DFT results

crystal  space group  case  functional  result  experimental value
Ga5Al2As5Sb2  R3m  -  DFT-r2SCAN  a 4.110 angstrom; c-axis lattice parameter 70.52 angstrom; density 4.929 g/cm3; average nearest-neighbor distance ⟨dNN⟩ 2.481 angstrom; shortest center-to-vertex distance in the Sb coordination polyhedron 2.572 angstrom; largest Sb–ligand distance in the first coordination shell 2.647 angstrom  -
Sc5Sb4S  Immm, No. 71  -  DFT-r2SCAN  a 4.046 angstrom; b-axis lattice constant 5.798 angstrom; c-axis lattice parameter 20.46 angstrom; density 5.146 g/cm3; average nearest-neighbor distance ⟨dNN⟩ 2.844 angstrom; shortest center-to-vertex distance in the Sb coordination polyhedron 2.873 angstrom  -
Zr4N3  Cmmm, No. 65  ε_biax = +2.4% in the (001) plane  DFT-r2SCAN  a 6.634 angstrom; b-axis lattice constant 9.388 angstrom; c-axis lattice parameter 3.213 angstrom; density 6.753 g/cm3; average nearest-neighbor distance ⟨dNN⟩ 2.284 angstrom; shortest center-to-vertex distance in the N coordination polyhedron 2.264 angstrom  -
β-MnB  -  +1.5% [010] uniaxial strain  DFT-PBEsol  a 5.333 angstrom; b-axis lattice constant 3.007 angstrom; c-axis lattice parameter 4.058 angstrom; density 6.710 g/cm3; average nearest-neighbor distance ⟨dNN⟩ 1.976 angstrom; shortest center-to-vertex distance in the B coordination polyhedron 1.815 angstrom  MnB (Pnma): a = 5.56, b = 2.977, c = 4.145 Å (diffraction, on the paper's own axes); unstrained MnB (orthorhombic, Pnma): density = 6.45 g/cm³ (298 K)
Hg3SSe2  P3m1, No. 156  -  DFT-r2SCAN  a 4.317 angstrom; c-axis lattice parameter 21.21 angstrom; density 7.683 g/cm3; average nearest-neighbor distance ⟨dNN⟩ 2.633 angstrom; shortest center-to-vertex distance in the Se coordination polyhedron 2.664 angstrom; largest Se–ligand distance in the first coordination shell 2.699 angstrom  -
SrMnSn  P4/nmm  -  DFT-r2SCAN  a 4.682 angstrom; c-axis lattice parameter 7.692 angstrom; density 5.145 g/cm3; average nearest-neighbor distance ⟨dNN⟩ 3.039 angstrom; shortest center-to-vertex distance in the Sn coordination polyhedron 2.846 angstrom; largest Sn–ligand distance in the first coordination shell 2.846 angstrom  a = 4.659, c = 7.743 Å (diffraction)
AuCl3  P21/c, No. 14  ε_biax = +1% in the (001) plane  HSE06+D3  a 6.777 angstrom; b-axis lattice constant 11.37 angstrom; c-axis lattice parameter 6.570 angstrom; density 4.387 g/cm3; average nearest-neighbor distance ⟨dNN⟩ 2.267 angstrom; shortest center-to-vertex distance in the Au coordination polyhedron 2.241 angstrom  AuCl3 (P21/c): a = 6.57, b = 11.04, c = 6.44 Å (X-ray cell quoted from Acta Cryst. 11, on the paper's own axes); unstrained AuCl3 (monoclinic, P21/c): density = 4.7 g/cm³ (298 K)
Sn4S6SeTe  R3m  -  DFT-HSE06  a 7.644 angstrom; c-axis lattice parameter 17.97 angstrom; density 4.787 g/cm3; average nearest-neighbor distance ⟨dNN⟩ 2.610 angstrom; shortest center-to-vertex distance in the Sn coordination polyhedron 2.573 angstrom; largest Sn–ligand distance in the first coordination shell 2.865 angstrom  -
SnPtS4  P-4m2, No. 115  +2% [001] uniaxial strain  DFT-HSE06  a 7.178 angstrom; c-axis lattice parameter 10.29 angstrom; density 5.537 g/cm3; average nearest-neighbor distance ⟨dNN⟩ 2.437 angstrom; shortest center-to-vertex distance in the Pt coordination polyhedron 2.376 angstrom; largest Pt–ligand distance in the first coordination shell 2.388 angstrom  -
CdOsF6  R-3  -  DFT-r2SCAN  a 5.129 angstrom; c-axis lattice parameter 14.85 angstrom; density 6.135 g/cm3; average nearest-neighbor distance ⟨dNN⟩ 1.992 angstrom  -
Co2NiCu2  C2/m, No. 12  -1% [010] uniaxial strain  DFT-PBEsol  a 8.249 angstrom; b-axis lattice constant 2.442 angstrom; c-axis lattice parameter 6.091 angstrom; density 9.400 g/cm3; average nearest-neighbor distance ⟨dNN⟩ 2.408 angstrom; shortest center-to-vertex distance in the Co coordination polyhedron 2.360 angstrom  -
SiO2  P6322, No. 182  -2% [1-100] uniaxial strain  DFT-HSE06  a 5.011 angstrom; c-axis lattice parameter 8.574 angstrom; density 2.124 g/cm3; average nearest-neighbor distance ⟨dNN⟩ 1.604 angstrom; shortest center-to-vertex distance in the O coordination polyhedron 1.601 angstrom; largest O–ligand distance in the first coordination shell 1.609 angstrom  unstrained SiO2 (amorphous, fused quartz glass): density = 2.2 g/cm³ (293 K); unstrained SiO2 (β-tridymite (intermediate), P6322): a = 5.01 Å